Computed values

formula & symmetry & case & functional & remark & theoretical band gap [eV] & observed \\
\hline
Ag2CdSiSTe3 & Cm & Cm atomic arrangement with 67% mixed pairs & CAM-B3LYP & - & 3.72 & - \\
Ba2CaSn2O7 & I4/mmm & P = 10 GPa & HSE & - & 4.70 & - \\
KTlZn2P2 & P-3m1 & - & HSE & - & 1.16 & - \\
β-CuCNS & R3m & - & HSE & - & 3.55 & optical gap 3.6 eV (β, p-type, absorption edge at 345 nm, diffuse reflectance) \\
cubic perovskite TlNiF3 & Pm-3m & -2% biaxial strain in the (110) plane & PBEsol+DMFT & - & 4.77 & - \\
CH4N2O & P21212 & P = 2 GPa & HISS & - & 7.85 & - \\
Ta3Zr2Fe2 & C2/m & +2.4% biaxial strain in the (001) plane, other dimensions held & HSE & - & 0.00 & - \\
MgB2GeO6 & R-3 & [1-100]–[0001] shear strain: +4.5% & TPSS & - & 4.64 & - \\
CaMgTi4O10 & Amm2 & uniaxial strain ∥ [001]: +0.5% & BLYP & - & 2.88 & - \\
CaAs & P-62m & -0.5% uniaxial strain along [0001] & HSE & - & 0.41 & - \\
ordered TiCoCuGa0.5Al0.5 & P-4m2 & - & v2-sregTM & - & 0.00 & - \\
ordered CuGa0.5Al0.5S2 & C2 & - & WC & - & 1.12 & - \\
barium orthogermanate & Ama2 & - & PBEsol+D3(BJ) & - & 3.55 & - \\
lithium cyanide & Pnma & [001]–[010] shear strain: +3.6% & LAK & - & 6.15 & - \\
Au2Al2S3Te & C2 & - & r²SCAN & - & 1.78 & - \\
Ruddlesden-Popper Ba2ZrO4 & I4/mmm & - & LDA & - & 3.04 & - \\
Al3Ga4N4P3 & Imm2 & - & HSE & - & 0.74 & - \\
ordered Bi2Se1.5Te1.5 & R-3m & - & r2SCAN+rVV10 & - & 0.57 & - \\
Sn4S3Se & Amm2 & at 6 GPa & rev-vdW-DF2 & - & 0.00 & SnS0.75Se0.25 (alloy, orthorhombic, Pnma): smallest direct gap 1.2 eV (film, UV-Vis transmission) \\
stannous oxide & Pmn21 & -1.5% equibiaxial strain in (100), other strain components zero & HSE06+D3(BJ) & - & 1.72 & unstrained SnO (P4/nmm): band gap 0.7 eV \\
hexagonal vanadium disilicide & - & -0.5% equibiaxial strain in (11-20) & LDA & - & 0.00 & unstrained VSi2 (P6222): band gap 0 eV (a metal, no gap) \\
NaAlCr2O8 & C2/m & - & HSE & - & 3.64 & - \\
AgCd2AlSe4 & P1 & P1 atomic arrangement with 54% mixed pairs & HSE & - & 0.81 & - \\
palladium & - & -1.5% equibiaxial strain in (111) & vdW-DF3-opt1 & - & 0.00 & unstrained Pd (Fm-3m): band gap 0 eV (a metal, no gap) \\
PdFeCo6 & Cmmm & - & GGA-PBEsol & - & 0.00 & - \\
C6H11NO5 & P1 & - & DD-r2SCANH & - & 9.18 & - \\
mercuric telluride & P63/mmc & - & HISS & doubtful: it relaxed to a cell whose proportions differ from the given one's by over 8% & 0.00 & HgTe (F-43m): band gap 0 eV (a semimetal, at an unstated temperature) \\
Zn7Al & Fm-3m & - & HSE & - & 0.00 & - \\
Cd7HgS6Se2 & P3m1 & - & HSEsol & - & 1.05 & - \\
Mn2B & I4/mcm & at 6 GPa & optB88-vdW & - & 0.00 & Mn2B (phase not stated) at ambient pressure: band gap 0 eV (a metal, no gap) \\
NiTa2Cl12 & P-1 & - & GW (G0W0 from r2SCAN) & - & 4.14 & - \\
ordered NaGaSe0.5Te1.5 & Fmm2 & - & GLLB-SC & - & 1.08 & - \\